Simulation summary

Formula & Space group & System & Theory & Shear modulus (VRH average) [GPa] & Modulus of elasticity (Hill average) [GPa] & c$_{11}$ [GPa] & c$_{12}$ [GPa] & c$_{13}$ [GPa] & c$_{33}$ [GPa] & lab value \\
\hline
wurtzite TeZn & P6$_3$mc & 4.5 GPa & PET-OMAD-S (machine-learned potential) & 23.38 & 63.12 & 103.2 & 58.88 & 45.91 & 123.4 & TeZn (F-43m) at ambient pressure: shear modulus = 23.5 GPa; TeZn (zincblende, F-43m) at ambient pressure: Young's modulus = 64 GPa (isotropic polycrystal average) \\
AlB2-type B$_2$Ta & P6/mmm & - & PET-OMAD-S (machine-learned potential) & 182.0 & 445.2 & 521.3 & 123.1 & 190.2 & 373.2 & shear modulus = 228 GPa (powder), Young's modulus = 478 GPa (ceramic, 298 K, extrapolated to zero porosity) \\